Simulation summary

CsAg$_{2}$YCl$_{6}$ in No. 148 was studied in r2SCAN+SOC, where its volume equals 33.5 Å³/atom.
Measurements on MoO3 (Pnma) find a volume of 12.69 Å³/atom (diffraction). Within HSE06 hybrid DFT, MoO3 in Cc (remark: doubtful) is found to have a volume of 14.1 Å³/atom.